SrPtAs in P2₁3, cubic, wavelength: 633, thickness: 10 by DFT-PBEsol → solar absorptance of a flat surface 53 %, VLT of a 10 nm film 31 %, width of the energy window where the principal components of Re ε differ in sign 0.00 eV
BaAu₂P₄ in Fddd, orthorhombic by r2SCAN+rVV10 → atomic volume 23.4 Å³/atom; vs observed: volume = 22.54 Å³/atom (293 K, diffraction)
Sc2MgOs in P4/mmm by DFT-r2SCAN → crystal density 6.22 g/cm³, energy relative to competing phases -18 meV atom⁻¹, cohesive energy 4.84 eV per atom, D(EF) 0.35 per eV per atom
BaPtP in P2₁3, cubic by r2SCAN+rVV10 → enthalpy of formation -1.25 eV per atom
RbCdScTe₃ in R3m, rhombohedral by DFT-r2SCAN → magnetic moment per atom 0.00 μB/atom
Ca₂Sb in I4/mmm, tetragonal by optB86b-vdW → magnetic moment per atom 0.00 μB/atom
TlInSe2 in Fd-3m by r2SCAN+rVV10 → calculated minimum direct band gap 0.71 eV; vs observed: TlInSe2 (TlSe type, I4/mcm): smallest direct gap = 1.36 eV (single crystal, forbidden direct transition, extrapolated to zero pressure, optical absorption)
NaAlSi₃ in I4mm, tetragonal by DFT-PBEsol → atomic volume 19.0 Å³/atom
Zr₃Te in I4̄, tetragonal by r2SCAN+rVV10 → magnetic moment per atom 0.00 μB/atom
NaCa₂AgSb₂ in P2₁/m, monoclinic by DFT-HSE06 → calculated minimum direct band gap 1.09 eV, crystal density 4.64 g/cm³
Ba2Mg2SeS3 in Cm by r2SCAN+rVV10 → magnetic moment per atom 0.00 μB/atom
Ra₅Cu₂As₂F₆ in R3̄m, rhombohedral by DFT-PBEsol → atomic volume 23.0 Å³/atom